Calculated properties

r²SCAN gives Fe2AuAl (P4mm) an electrons per atom (filled shells, Fe 3d) of 6.8, a band centre from the Fermi level (filled shells, Fe 3d) of -2.60 eV, an electrons per atom (filled shells, Au 5d) of 9.6, a band centre from the Fermi level (filled shells, Au 5d) of -5.71 eV, an electrons per atom (filled shells, Al 3p) of 2.5 and a band centre from the Fermi level (filled shells, Al 3p) of -4.42 eV.
r2SCAN + spin-orbit coupling gives cesium hexafluoroplatinate(IV) (Fm3̄m, No. 225) a valence split off energy of 0.60 eV, a valence spin splitting of 0.00 meV, a valence spin splitting coefficient α of 0.00 eV Å, a conduction spin splitting of 0.00 meV and a conduction spin splitting coefficient α of 0.00 eV Å.
r²SCAN predicts that Sc₄MgC₂Sb (P6̄m2, No. 187) has a net magnetic moment of 0.00 μB/atom.
r²SCAN gives ErSF (P4/nmm, No. 129) a formation energy of -3.36 eV/atom.
r²SCAN gives Zr₄NiPt (I422, No. 97) an interband ε2 (3 eV) of 15 and an interband ε2 (5 eV) of 11.
r²SCAN predicts that Sr₇Ge₃N₂ (Cmmm, No. 65) has a mean Bader charge (Sr) of 1.32 e, a mean Bader charge (Ge) of -1.74 e and a mean Bader charge (N) of -2.02 e.
r²SCAN gives YZr₂Ga₂ (P4/mbm, No. 127) a reflectance (450 nm) of 41 %, a reflectance (550 nm) of 41 %, a reflectance (633 nm) of 49 % and a reflectance (650 nm) of 50 %.
r2SCAN+U predicts that Ba2ZnNpO6 (Fm-3m) has a net magnetic moment of 0.00 μB/atom.
r²SCAN predicts that SrCa₂GeN (P4/mmm, No. 123) has a mean Bader charge (Sr) of 1.33 e, a mean Bader charge (Ca) of 1.37 e, a mean Bader charge (Ge) of -2.07 e and a mean Bader charge (N) of -2.01 e.
r2SCAN+U predicts that EuCrAmSnO₆ (F4̄3m, No. 216) has a sizes of spin moments (with spin-orbit coupling, Eu) of 6.56 μB, a sizes of spin moments (with spin-orbit coupling, Cr) of 2.36 μB, a sizes of spin moments (with spin-orbit coupling, Am) of 5.91 μB and a net spin moment (with spin-orbit coupling) of 9.82 μB per formula unit.
r²SCAN gives NiRu₃As₄ (Pm, No. 6) a states at the Fermi level per eV per atom of its element (Ni 3d) of 0.30, a states at the Fermi level per eV per atom of its element (Ru 4d) of 0.47, a states at the Fermi level per eV per atom of its element (As 4s) of 0.025 and a states at the Fermi level per eV per atom of its element (As 4p) of 0.14.
r2SCAN+rVV10 predicts that yttrium thiophosphate (P2₁/c, No. 14) has a volume of 23.7 Å³/atom. In experiments on YPS4 (I41/acd), the volume is 22.47 Å³/atom (diffraction).